DFT results

Q: What does PBEsol give for LiSbS2 [Pnma] (at 3 GPa)?
A: The V/N is 20.0 A^3/atom.

Q: What does HSE06 give for AlBiS [Pnma]?
A: The calculated VBM–CBM gap is 0.00 eV.

Task: estimate the MACE-MPA-0 (machine-learned potential) result for TaRu<sub>2</sub>Al<sub>5</sub> [I4/mmm].
Answer: lowest optical phonon frequency at Γ (imaginary shown as negative) 102.9 cm⁻¹

Q: What does HSE06 give for WO3 [Pbcn] (-3% biaxial strain in the (001) plane, other dimensions held)?
A: The calculated direct band gap is 3.064 eV and the directional harmonic mean hole mass ⟨1/m<sub>h</sub>*⟩⁻¹ is 1.676 mₑ.
When unstrained WO3 (P21/c) is measured, the smallest direct gap is 3.5 eV (direct optical gap, photoelectrochemical).

Task: estimate the PBEsol result for SnV<sub>4</sub>CGe<sub>4</sub> [I-4m2].
Answer: near-Fermi-level density of states (DOS, window half-width ≈ 0.2 eV) 0.861 states/eV per atom, spin polarization ratio near the Fermi energy 39.49 % and max. atomic spin moment m<sub>s</sub> 1.334 μ_B

Q: What does LDA give for TiMnRhGe [F-43m]?
A: The Hill shear modulus is 110.9 GPa, the modulus of elasticity (Hill average) is 288.9 GPa, the elastic constant C<sub>11</sub> is 402.0 GPa, the elastic constant C<sub>12</sub> is 165.6 GPa, the elastic constant C<sub>44</sub> is 106.2 GPa and the ν (Hill average) is 0.303.

Task: estimate the HSE06+D3(BJ) result for C<sub>6</sub>H<sub>9</sub>N<sub>3</sub>S<sub>2</sub> [P2<sub>1</sub>] (at 1.5 GPa).
Answer: calculated VBM–CBM gap 2.73 eV

Task: estimate the r2SCAN result for Hf [R-3m].
Answer: V/N 22.3 A^3/atom
Experimentally, Hf (P63/mmc) has a volume of 22.38 Å³/atom (diffraction).

Q: What does PBEsol give for YPd<sub>2</sub>Mg<sub>3</sub> [P6/mmm]?
A: The bulk modulus B is 76 GPa.

Q: What does GAM give for Ti<sub>3</sub>Fe<sub>4</sub> [I4/mmm] (at the lattice parameters of Mn<sub>3</sub>Fe<sub>4</sub>) (remark: doubtful)?
A: The calculated VBM–CBM gap is 0.00 eV.

Q: What does r2SCAN give for VAs<sub>2</sub> [I4/mmm]?
A: The V/N is 15.2 A^3/atom.

Q: What does r2SCAN give for CaTlInPbCl<sub>6</sub> [R3] (at the lattice parameters of CaTlInPbBr<sub>6</sub>)?
A: The CBM effective mass is 0.82 mₑ.

Task: estimate the HSEsol result for Hf2SSeTe2 [Pmm2] (1.5 GPa).
Answer: calculated VBM–CBM gap 0.00 eV

Task: estimate the LDA result for Sr<sub>2</sub>MgO<sub>2</sub>I<sub>2</sub> [C2/m] (+2% (001) biaxial strain).
Answer: calculated direct band gap 3.121 eV

Task: estimate the MACE-MPA-0 (machine-learned potential) result for CaMgO<sub>4</sub> [P-1] (P-1 chemical order, 58% hetero-pairs).
Answer: bulk modulus B 110 GPa

Task: estimate the r2SCAN result for InAl<sub>2</sub> [P-3m1].
Answer: enthalpy of formation 0.19 eV per atom